First-principles data

With PBEsol, we obtain for rhombohedral NbTa₆C₇ (R3̄m) (+2% biaxial strain in the (0001) plane, other dimensions held) a calculated band gap of 0.00 eV.

With LDA, we obtain for hexagonal YLa (P6̄m2) (at 2 GPa) (remark: without LO-TO splitting) a highest-frequency Γ mode without LO–TO splitting of 114 cm-1.

Calculations on hexagonal GaN (P6₃/mmc) (at 10 GPa) with PET-OMat-S (machine-learned potential) yield a second-order elastic constant C44 of 111.7 GPa.

Calculations on AlNbO4 (I41/a) (at 5 GPa) with PET-OMat-S (machine-learned potential) yield an atomic volume of 9.8 Å³/atom.

Calculations on tetragonal AgInO (P4̄2m) with PBE yield a near-Fermi-level density of states (DOS, window half-width ≈ 0.4 eV) of 0.208 states/eV per atom.

Calculations on monoclinic In₅PAs₄ (Cm) (-4.5% biaxial strain in the (001) plane, other dimensions held) with HSEsol yield a calculated band gap of 0.86 eV.

With SCAN, we obtain for cubic In (Fm3̄m) a near-Fermi-level density of states (DOS, window half-width ≈ 0.2 eV) of 0.399 states/eV per atom and an average Fermi velocity of 15.92 10⁵ m/s.

Calculations on rock-salt InN (Fm-3m) (-2.25% biaxial strain in the (001) plane) with LDA yield a calculated Eg (direct) of 1.249 eV. Experimentally, unstrained InN (wurtzite, P63mc) has a band gap of 0.69 eV (0 K).

With PBEsol, we obtain for orthorhombic Zr₂PbCaO₆ (Amm2) (at 4 GPa) a longest Zr–X distance (X = first-shell neighbor) of 2.218 angstrom and a volume strain εV of -3.083 %.

With GFN1-xTB (tight binding), we obtain for Ti4CN (I-4m2) (+2% uniaxial strain along [100]) an atomic volume of 12.6 Å³/atom.

Calculations on monoclinic ZrBr₄ (P2/c) (-3% biaxial strain in the (001) plane) with rev-vdW-DF2 yield a calculated band gap of 2.65 eV.

Calculations on an ultrathin sheet of C (-0.5% uniaxial strain in its plane, at right angles to a shortest lattice vector) with rSCAN yield a lowest zone-center optical phonon frequency (negative if imaginary) of 897.9 cm-1.

Calculations on cubic VGaSr₂O₆ (Fm3̄m) with TPSS yield a hole conductivity effective mass (directional harmonic mean) of 1.102 m0.

Calculations on InVP2Cl2 (Pm) with PBE+D3(BJ) yield an atomic volume of 20.3 Å³/atom.

Calculations on trigonal Bi₂TeSe (P3m1) with SevenNet-0+D3(BJ) (machine-learned potential) yield an isotropic shear modulus μ (Hill approximation) of 14.05 GPa, an aggregate Young's modulus Y (VRH) of 38.15 GPa, a second-order elastic constant C11 of 65.35 GPa, a second-order elastic constant C12 of 31.53 GPa, a second-order elastic constant C13 of 37.77 GPa and a second-order elastic constant C33 of 58.06 GPa.

Calculations on trigonal MoTiTaP₃ (P3m1) with r2SCAN yield a near-Fermi-level density of states (DOS, window half-width ≈ 0.2 eV) of 0.351 states/eV per atom.

Calculations on BaSrTi2O6 (Fm-3m) (+3% uniaxial strain along [111]) with PBEsol yield a lattice constant a of 7.910 angstrom, a density ρ of 5.598 g/cm3, a mean NN distance of 2.134 angstrom, a shortest Ba–X distance (X in the first shell) of 2.762 angstrom, a longest Ba–X distance (X = first-shell neighbor) of 2.830 angstrom and a mean ε_trans of -0.659 %.

Calculations on a sheet of Sb2Se3 with r2SCAN yield a hole conductivity effective mass (directional harmonic mean) of 0.570 m0.

With SCAN, we obtain for tetragonal CuS (P4₂/mmc) a near-Fermi-level density of states (DOS, window half-width ≈ 0.2 eV) of 0.380 states/eV per atom and an average Fermi velocity of 6.391 10⁵ m/s.

Calculations on orthorhombic GaLuSb (Imma) with MACE-MPA-0 (machine-learned potential) (remark: doubtful: it relaxed to a cell whose proportions differ from the given one's by over 8%) yield an isotropic shear modulus μ (Hill approximation) of 17.25 GPa and an aggregate Young's modulus Y (VRH) of 45.88 GPa.

With PBE+D3, we obtain for wurtzite CdTe (P6₃mc) a second-order elastic constant C33 of 60.55 GPa, a second-order elastic constant C44 of 8.05 GPa, a Voigt-Reuss-Hill Poisson ratio ν_VRH of 0.387, a polycrystalline longitudinal sound velocity of 2.984 km/s, a polycrystalline transverse sound velocity of 1.279 km/s and an elastic Debye temperature θD of 131.6 K. Measurements on CdTe (F-43m) find a Poisson's ratio of 0.4. Measurements on CdTe (zincblende, F-43m) find a longitudinal speed of sound of 3.4 km/s (300 K), a transverse speed of sound of 1.7 km/s (300 K) and a Debye temperature of 160 K (calorimetric, low-temperature limit).

With LDA, we obtain for orthorhombic Ge₂Si (Imm2) (at 2 GPa) a hole conductivity effective mass (directional harmonic mean) of 0.142 m0.

Calculations on hexagonal Ge₃Sn₃N₈ (P6̄) with MACE-MPA-0 (machine-learned potential) yield an atomic volume of 14.7 Å³/atom.

Calculations on orthorhombic Mo₂WNbS₈ (Imm2) (-1.5% biaxial strain in the (010) plane) with PBE+D3(BJ) (remark: doubtful) yield a near-Fermi-level density of states (DOS, window half-width ≈ 0.4 eV) of 0.235 states/eV per atom.

With r2SCAN, we obtain for cubic K₂SeBr₆ (Fm3̄m) (+1% uniaxial strain along [110]) an atomic volume of 32.2 Å³/atom. In the lab, unstrained K2SeBr6 (Fm-3m) shows a volume of 30.91 Å³/atom (diffraction).

Calculations on c-Si with MACE-MPA-0 (machine-learned potential) yield a polycrystalline transverse sound velocity of 4.641 km/s and an elastic Debye temperature θD of 561.9 K. When it is measured, the transverse speed of sound is 5.84 km/s (approximate) and the Debye temperature is 625 K (diamond type).

Calculations on orthorhombic ZrSi₂O₆ (C222) (at 8 GPa) with HSE06@PBE yield a calculated band gap of 6.72 eV.

Calculations on monoclinic NiFePd₂O₄ (C2/m) with HSE06 yield a highest spin moment of any atom of 1.341 μB.

Calculations on tetragonal Pb₂Mn₂Ca (I4/mmm) (spins alternating (001) planes) with WC yield a near-Fermi-level density of states (DOS, window half-width ≈ 0.4 eV) of 0.711 states/eV per atom and a highest spin moment of any atom of 3.762 μB.

Calculations on TaNbWC3 (P3m1) with WC (remark: doubtful: it includes the strain energy of another functional's geometry) yield a ΔEf of -0.38 eV atom⁻¹.

With PET-MAD-S 1.6 (machine-learned potential), we obtain for rhombohedral MoAl₆O₁₂ (R3̄) (+3.38% shear strain between [11-20] and [1-100]) a strain energy of 4.162 meV atom⁻¹ and a shear stress of 4.371 GPa.

Calculations on orthorhombic Ta₃HfSi₄ (Pmma) (at 3 GPa) with LDA yield a lattice constant a of 3.537 angstrom, a unit-cell parameter b of 7.503 angstrom, a cell parameter along the c axis of 9.251 angstrom, a density ρ of 11.28 g/cm3, a mean NN distance of 2.573 angstrom and a shortest Hf–X distance (X in the first shell) of 2.614 angstrom.